Q: What does PW91 give for TiN?
A: The E_form is -1.77 eV/atom.
When it is measured, the formation enthalpy is -338 kJ/mol (cubic, 298 K).

Q: What does GGA-PBE give for TiSiO4 in F-43m, No. 216 (sheared by +2.4% between the [110] and [001] axes)?
A: The elastic strain energy is 1.269 meV atom⁻¹ and the shear stress is 0.829 GPa.

Task: estimate the GGA-PBEsol result for Ag3Sb in P6_3/mmc, No. 194.
Answer: mean atomic volume 20.2 A^3/atom
Experimentally, Ag3Sb (Pmm2) has a volume of 18.93 Å³/atom (diffraction).

Task: estimate the MACE-MPA-0 (machine-learned potential) result for CuPt-type In0.5Ga0.5As (+1% biaxial strain parallel to (0001)).
Answer: lowest zone-center optical phonon frequency (negative if imaginary) 50.14 1/cm

Q: What does MS2 give for ordered Hf0.25Ti0.75Si in P2_1/m, No. 11 (P21/m-type order, 30% pairs of dissimilar atoms)?
A: The density of states within about 0.4 eV of the Fermi energy is 0.356 states/eV per atom.

Q: What does revTPSS give for Pd6AlBBi in P-6 (-1.2% uniaxial strain along [0001])?
A: The density of states within about 0.2 eV of the Fermi energy is 0.310 states/eV per atom.

Task: estimate the PET-MAD-S 1.6 (machine-learned potential) result for WSe3 in P4/nmm, No. 129.
Answer: mean atomic volume 32.3 A^3/atom

Task: estimate the GGA-PBEsol result for GaTi2Si in P6_3/mmc, No. 194.
Answer: mean atomic volume 16.7 A^3/atom

Task: estimate the PET-OMat-S (machine-learned potential) result for TiSi in Cmmm, No. 65 (+3% biaxial strain parallel to (010)) (remark: without LO-TO splitting).
Answer: top zone-centre optical mode 338 1/cm

Q: What does GGA-PBEsol give for Zr2HfN3 in I4/mmm, No. 139 (uniaxial strain ε = -1.6% along [001])?
A: The density of states within about 0.2 eV of the Fermi energy is 0.302 states/eV per atom, the elastic strain energy is 5.693 meV atom⁻¹ and the uniaxial stress (tension positive) is -9.700 GPa.

Q: What does r²SCAN give for TlGeI3 in R3m, No. 160 (uniaxial strain ε = -0.8% along [0001])?
A: The unit cell dimension a is 8.253 Å, the unit cell dimension c is 11.04 Å, the ρ is 5.032 g/cc, the mean nearest-neighbour distance is 2.893 Å, the d_min(Ge–first shell) is 2.753 Å and the longest center-to-vertex distance in the Ge coordination polyhedron is 3.306 Å.

Task: estimate the LDA result for MnSe in P6_3/mmc, No. 194 (uniaxial [0001] strain of +1%, laterally clamped).
Answer: maximum site-projected spin moment 3.704 Bohr magnetons

Task: estimate the GGA-PBEsol result for Li2TaNbO6 in C2/c (remark: doubtful: it includes the strain energy of another functional's geometry).
Answer: E_form -2.66 eV/atom

Task: estimate the GGA-PBE result for SnZrSr2O6 in P4/mmm, No. 123.
Answer: m_e* 0.32 m₀

Q: What does GGA-PBEsol give for InTiZrC in P-6m2, No. 187?
A: The mean atomic volume is 16.2 A^3/atom.

Task: estimate the GGA-PBEsol result for cubic SnBaO3 (starting from the Pm-3m structure).
Answer: E_form -2.31 eV/atom

Task: estimate the SevenNet-l3i5 (machine-learned potential) result for ZnPtSr in Ima2, No. 46 (+1.6% biaxial strain parallel to (001)).
Answer: mean atomic volume 23.0 A^3/atom

Task: estimate the HSE result for TiZrBa2O6 in P4/mmm, No. 123 (under 16 GPa pressure).
Answer: computed E_gap 3.90 eV
Experiment gives TiZrBa2O6 (alloy, Pm-3m) at ambient pressure a band gap of 3.3 eV (diffuse reflectance).

Task: estimate the vdW-DF-cx result for Zr2VS3Se3 in P3m1, No. 156 (remark: doubtful: it includes the strain energy of another functional's geometry).
Answer: E_form -1.37 eV/atom

Task: estimate the GGA-PBE result for IrAl3 in P6_3/mmc, No. 194.
Answer: ρ 7.768 g/cc, mean nearest-neighbour distance 2.677 Å, unit cell dimension a 5.437 Å, unit cell dimension c 4.562 Å and Al-site bond length averaged over the 12 nearest neighbours 2.747 Å
In the lab, IrAl3 (P63/mmc) shows c = 7.756 Å (Na3As type).

Q: What does GGA-PBE give for TiMoTe4 in P-3m1, No. 164 (fixed HfTiTe4 cell)?
A: The density of states within about 0.2 eV of the Fermi energy is 0.594 states/eV per atom.

Q: What does HSE06@PBE give for AlP in F-43m, No. 216 (fixed AlAs cell)?
A: The computed direct gap E_g,dir is 3.135 eV.
In experiments on unstrained AlP (F-43m), the smallest direct gap is 3.6 eV (298 K, at zone centre).

Task: estimate the GGA-PBEsol result for cobalt blue (Al2CoO4) (+2.4% biaxial strain parallel to (001)).
Answer: ρ 4.359 g/cc, mean nearest-neighbour distance 1.909 Å, d_min(O–first shell) 1.900 Å, longest center-to-vertex distance in the O coordination polyhedron 1.962 Å and lattice strain Δd/d_0 of the (001) planes -2.690 %
As measured, unstrained Al2CoO4 (Fd-3m) has a density of 4370 kg/m³ (291 K).

Task: estimate the r²SCAN result for AlNiTiCo in Pmmm, No. 47.
Answer: density of states within about 0.2 eV of the Fermi energy 0.743 states/eV per atom and average Fermi velocity 3.432 10⁵ m/s